First-principles data

PET-OMat-S (machine-learned potential) predicts that B2 CoGa (No. 221) (biaxially strained by -0.75% in the (111) plane) has a volume of 12 Å³ per atom. Measurements on unstrained CoGa (Pm-3m) find a volume of 11.92 Å³/atom (diffraction). WC gives Mn1 Nb1 Ta1 (No. 74) (ferromagnetic) a theoretical band gap of 0.0 eV.